crystal	symmetry	case	theory	bulk modulus B [GPa]	lab value
Zr2CP	P-3m1	-	PET-OMat-S (machine-learned potential)	161	-
InSn3	I4/mmm	-	PET-OMat-S (machine-learned potential)	41	-
LaAg	Pm-3m	-	PBEsol	58	bulk modulus = 48.9 GPa (270 K, from measured elastic constants)
KNaTe	P4/nmm	-	LDA	21	-
A15 V3Sb	Pm-3n	-	PBEsol	191	-
rock-salt strontium telluride	-	-	PBE	32	bulk modulus = 40 GPa (powder, high-pressure X-ray diffraction)
RhNiTi2	P4/mmm	-	PBEsol	192	-
niobium	-	-	LDA	190	bulk modulus = 170 GPa (bcc)
hcp Hf	P63/mmc	-	PBE	108	bulk modulus = 109 GPa
rock-salt magnesium selenide	-	-	PBEsol	65	bulk modulus = 62.8 GPa (powder, energy-dispersive X-ray diffraction under pressure)
rock-salt PbTe	Fm-3m	at 3 GPa	PBEsol	58	PbTe (NaCl-type, Fm-3m) at ambient pressure: bulk modulus = 39.76 GPa (298 K, adiabatic)
CrW3	Fm-3m	-	PET-OMAD-S (machine-learned potential)	280	-
LiSbTe2	R-3m	-	LDA	39	-
LiHF2	R-3m	-	PBEsol	53	-
Ta2VN3	P-6m2	-	PBEsol	353	-
LiPt3	Pm-3m	-	PBEsol	214	-